Simulation summary

## β-Ga$_2$O$_3$ (100), film thickness 11.9 Å
revPBE+D3(BJ) results
electron affinity: 4.55 eV
lab value: electron affinity 4 eV (single crystal, (100) face, photoemission spectroscopy)